Simulation summary

With DFT-PBEsol, we obtain for Ni2PF (R-3m) a calculated band gap of 0.00 eV.

With r²SCAN+D3(BJ), we obtain for 3R-WS2 (R3m) (biaxially strained by -1.5% in the (0001) plane) a directionally averaged hole effective mass (harmonic mean) of 0.706 mₑ, an E_strained − E_unstrained of 8.110 meV per atom and an average in-plane stress (σxx + σyy)/2 (tensile > 0) of -4.930 GPa. Experimentally, WS2 (single-layer 2H, P63/mmc) has a hole mass of 0.45 m_e (monolayer, doped, 85 K, ARPES).

Calculations on TlAlPt4P3I3 (P3m1) (-3% uniaxial deformation along [0001]) with DFT-PBE (remark: doubtful: it relaxed to a cell whose proportions differ from the given one's by over 8%) yield an atomic volume of 23.5 A^3/atom.

Calculations on CsCl-type GdAg with DFT (LDA) yield a lattice parameter along the a axis of 3.569 Å, a theoretical density of 9.685 g/cm^3 and a mean nearest-neighbour distance of 3.091 Å. Measurements on it find a = 3.648 Å (CsCl type, X-ray diffraction).

With PET-OMat-S (machine-learned potential), we obtain for Cd6S3SeTe2 (P3m1) (biaxially strained by +3% in the (11-20) plane) an E_strained − E_unstrained of 11.19 meV per atom and an average in-plane stress (σxx + σyy)/2 (tensile > 0) of 2.003 GPa.

Calculations on a 2D form of InScSe2Te with DFT-PBEsol yield a mean nearest-neighbour distance of 2.737 Å, a thickness d from the bottommost to the topmost atom of 6.407 Å, a lattice parameter along the a axis of 3.984 Å and a mean distance between the indium site and the 6 closest atoms of 2.874 Å.

Calculations on B2NP (P-6m2) with GFN1-xTB (tight binding) (remark: doubtful: it relaxed to a cell whose proportions differ from the given one's by over 8%; without LO-TO splitting) yield a top zone-centre optical mode of 1362 cm^-1.

Calculations on BiZnK4As (R3m) with DFT (LDA) yield an atomic volume of 37.0 A^3/atom.

Calculations on Ti5ZrN4O6 (Cm) with MACE-MPA-0+D3(BJ) (machine-learned potential) yield an atomic volume of 12.0 A^3/atom.

With DFT-PBEsol, we obtain for ordered Hf0.25Ti0.75O2 (Cm) (shear strain of +1.2% between the [001] and [010] directions) a mean nearest-neighbour distance of 1.868 Å, a smallest first-neighbour distance of titanium of 1.761 Å and a distance from Ti to its farthest first-shell neighbor of 2.178 Å.

Calculations on 1T-SnSe2 (P-3m1) with PBE+D3 (remark: doubtful: it includes the strain energy of another functional's geometry) yield a heat of formation of -0.35 eV/atom. In experiments on it, the formation enthalpy is -124.7 kJ/mol (298 K).

Calculations on tetragonal HfO2 (+2% uniaxial deformation along [001]) with DFT (LDA) yield a calculated band gap of 4.51 eV. Experiment gives unstrained HfO2 (phase not stated) a band gap of 5.6 eV.

Calculations on ZrSi2O6 (C222) (at 4.5 GPa) with DFT (LDA) (remark: doubtful) yield a directionally averaged hole effective mass (harmonic mean) of 1.642 mₑ.

Calculations on AlGa5P3As3 (Pmm2) with PET-OMat-S (machine-learned potential) yield a heat of formation of -0.39 eV/atom.

With DFT (LDA), we obtain for IrTi3Si4 (Pm) (uniaxial ε_[100] = -2.25%, ε⊥ = 0) a near-Fermi-level density of states (DOS, window half-width ≈ 0.2 eV) of 0.584 states/eV per atom, an E_strained − E_unstrained of 7.348 meV per atom and an applied uniaxial stress (σ > 0 for tension) of -7.646 GPa.

Calculations on InAlAsSb (Pmm2) (+3.6% uniaxial strain along [001], other dimensions held) with MACE-MPA-0+D3(BJ) (machine-learned potential) (remark: without LO-TO splitting) yield a top zone-centre optical mode of 301 cm^-1.